First-principles data

compound  space group  system  theory  remark  ionization potential [eV]  experiment
GaF3  C2/m  (001) surface  DFT (r2SCAN)  -  11.0  -
chalcopyrite silver indium diselenide  -  (110)-oriented surface  DFT (r2SCAN)  -  5.8  -
orthorhombic actinium indium selenide (Ac3InSe6)  Cmc21, orthorhombic  (110)-oriented surface  r2SCAN+rVV10  -  4.9  -
black dioptase (CuSiO3)  R-3  (10-11) surface  r2SCAN+U+rVV10  -  7.0  -
tetragonal Al2Ba6O10  I4/m, tetragonal  (101)-oriented surface  DFT (r2SCAN)  -  3.9  -
trigonal calcium zinc phosphide (CaZn2P2)  P-3m1, trigonal  (10-11)-oriented surface  DFT (r2SCAN)  -  4.0  CaZn2P2 (P-3m1): ionisation energy = 5 eV (powder, photoelectron yield spectroscopy)
orthorhombic calcium hafnium nitride (CaHf4N6)  Cmcm, orthorhombic  (130)-oriented surface  DFT (r2SCAN)  -  3.9  -
orthorhombic Cu2SSe2Sn  Cmc21, orthorhombic  (100)-oriented surface  DFT (r2SCAN)  -  4.9  -
rhombohedral terbium monobromide (TbBr)  R-3m, rhombohedral  (0001)-oriented surface  r2SCAN+D4  4f levels left out  4.7  -
rhombohedral rubidium lanthanum oxide (RbLaO2)  R-3m, rhombohedral  (10-14)-oriented surface  DFT (r2SCAN)  -  3.5  -
monoclinic H3La2Sb  C2/m, monoclinic  (20-1)-oriented surface  DFT (r2SCAN)  -  3.8  -
monoclinic S2TeZn3  Cc, monoclinic  (010)-oriented surface  r2SCAN+rVV10  -  5.9  -
rhombohedral potassium lutetium oxide (KLuO2)  R-3m, rhombohedral  (10-14)-oriented surface  r2SCAN+rVV10  -  3.9  -
trigonal CsK2O8ScV2  P-3m1, trigonal  (0001)-oriented surface  DFT (r2SCAN)  -  5.9  -
orthorhombic cesium barium iodide (CsBaI3)  Cmcm, orthorhombic  (130)-oriented surface  r2SCAN+rVV10  -  5.7  -
rhombohedral NP3Sr6  R-3, rhombohedral  (31-42)-oriented surface  DFT (r2SCAN)  -  3.0  -
monoclinic zinc beryllium oxide (Zn2BeO3)  Cc, monoclinic  (010)-oriented surface  DFT (r2SCAN)  -  6.6  -
wurtzite CdTe  P63mc  (10-10) surface  r2SCAN+rVV10  -  5.5  CdTe (F-43m): ionisation energy = 5.9 eV (sum of gap and electron affinity)
SrCa(O2)2  C2/m  (10-1) surface  DFT (r2SCAN)  -  5.3  -
tetragonal silver cadmium aluminum telluride (AgCdAlTe3)  I-42d, tetragonal  (110)-oriented surface  r2SCAN+rVV10  -  5.6  -
orthorhombic strontium aluminum arsenide (Sr3AlAs3)  Cmce, orthorhombic  (001)-oriented surface  DFT (r2SCAN)  -  3.6  -
tetragonal Se4SiSn  I-4, tetragonal  (110)-oriented surface  DFT (r2SCAN)  -  5.8  -
byströmite (magnesium antimonate)  -  (110)-oriented surface  r2SCAN+rVV10  -  7.7  -
orthorhombic strontium niobium oxide (SrNb2O4)  Pbcm, orthorhombic  (010)-oriented surface  r2SCAN+rVV10  -  2.5  -